orthorhombic TaNbPt4Al10 (Cmmm) was studied in HSE, where its electronic density of states near the Fermi level (within about 0.4 eV) equals 0.311 states/eV per atom, its polycrystalline shear modulus in the Voigt-Reuss-Hill approximation equals 69.20 GPa, its Young's modulus (Voigt–Reuss–Hill average) equals 179.6 GPa, its Γ-point frequency of the computational cell's topmost phonon branch equals 417.8 cm-1, its Poisson's ratio (Hill) equals 0.298 and its speed of sound (longitudinal, polycrystalline) equals 5.164 km s⁻¹. Within PBEsol+DMFT, hexagonal Ni7Ge (P-6m2) is found to have a highest long-lived on-site d-electron moment in the paramagnetic (PM) phase of 0.306 μ_B and a largest instantaneous d-shell moment m_inst of 1.038 μ_B. Co3Pd (Pm-3m) was studied in GGA-PBEsol (remark: without LO-TO splitting), where its highest phonon wavenumber at q = 0 (without LO–TO splitting) equals 241 cm-1. The neutral germanium vacancy (V_{Ge}) (site 2 of 7) in monoclinic Ge7Si3 (Cm) (in the silicon-rich limit, using a cell of 30 atoms) was studied in GGA-PBEsol, where its ΔE_f equals 2.76 eV. trigonal NbCoTe2 (P3m1) was studied in TM (remark: doubtful: it includes the strain energy of another functional's geometry), where its formation enthalpy equals -0.46 eV atom⁻¹. Within GGA-PBEsol, the (110) surface plane of tetragonal VW3Cr4 (P4/mmm) (10.5 Å thick layer) is found to have a work function Φ of 4.84 eV. A lutetium substitutional on ytterbium (Lu_{Yb}) in orthorhombic YbBr2 (ytterbium dibromide) (Pbcn) (site fraction 1/8) was studied in r²SCAN (remark: doubtful: a missing or small moment may come from starting with too little spin, or none), where its substitution energy E_sub equals 2.50 eV. The (11-20) surface plane of hexagonal Sc3Zr (P-6m2) (4.9 Å thick layer) was studied in HISS, where its work function Φ equals 3.21 eV. Within HSE, a rhodium substitutional on tin (Rh_{Sn}) in stannite-type copper zinc tin selenide (site fraction 1/4) is found to have a computed largest energy gap near the Fermi level of 0.389 eV and a computed electronic gap between occupied and empty levels of 0.000 eV. Experiment gives undoped Cu2ZnSnSe4 (tetragonal (kesterite or stannite), I-4) a band gap of 0.93 eV (300 K, spectroscopic ellipsometry). Within r2SCAN+rVV10, Li substituting for Hg in CsNaHgS2 (Cmme) (1 in 6) is found to have a net spin magnetization integrated over the cell of 1 μ_B and a largest on-site spin moment of 0.240 μ_B. Within r²SCAN, a cadmium substitutional on silicon (Cd_{Si}) in D88 pentatitanium trisilicide (site fraction 1/12) is found to have an electronic density of states near the Fermi level (within about 0.4 eV) of 0.665 states/eV per atom. A manganese substitutional on germanium (Mn_{Ge}) (site 3 of 3) in triclinic CaGe2O5 (P-1) (site fraction 1/8) was studied in GGA-PBEsol, where its net spin magnetization integrated over the cell equals 3 μ_B and its largest on-site spin moment equals 2.274 μ_B.